Computed values

| Crystal | Symmetry | Case | Functional | Remark | Theoretical band gap [eV] | experiment |
|---|---|---|---|---|---|---|
| ZnKSO4F | No. 15 | - | DFT-HSE06 | - | 6.08 | - |
| CaK2Br4 | No. 12 | - | r2SCAN+D4 | - | 4.98 | - |
| ZnNa2O2 | No. 166 | keeping the Na2NiO2 lattice | DFT-HSE06 | doubtful: it relaxed to a cell whose proportions differ from the given one's by over 8% | 0.47 | - |
| KTaO3 | Pm-3m | +1.5% uniaxial strain along [110] | DFT-PBEsol | - | 2.03 | unstrained KTaO3 (Pm-3m): band gap = 3.5 eV (powder, diffuse reflectance) |
| BaO2 | No. 63 | - | DFT (LDA) | - | 2.43 | - |
| Sn3S5Se | No. 157 | biaxial ε∥ = +0.75%, (0001) plane | HSE06+D3(BJ) | - | 1.94 | - |
| RhKO2 | No. 194 | - | MN15 | - | 5.29 | - |
| RhNiSi4 | No. 123 | - | LDA (VWN) | - | 0.00 | - |
| PNO | No. 9 | - | GW (G0W0 from r2SCAN) | - | 7.85 | - |
| MgTe | No. 216 | uniaxially strained by +2% along [110], zero transverse strain | DFT-HSE06 | - | 3.10 | unstrained MgTe (F-43m): band gap = 3.67 eV (2 K) |
| 4H-ZnS | - | [1-100], [11-20] shear strain component = +4.5% | DFT-HSE06 | - | 3.31 | unstrained ZnS (4H, P63mc): band gap = 3.85 eV |
| PtHf2S6 | No. 164 | uniaxially strained by +2% along [11-20], zero transverse strain | HSE06+D3 | - | 1.55 | - |
| SnGe4S2Te3 | Cm | - | DFT-HSE06 | - | 0.51 | - |
| GaRh2CaSi | No. 107 | under 5 GPa pressure | HISS+SOC | - | 0.00 | - |
| CdHgC4N4Se3S | P1 | - | DFT-HSE06 | - | 3.34 | - |
| Fe2Nb5Ta | No. 139 | - | DFT-PBEsol | - | 0.00 | - |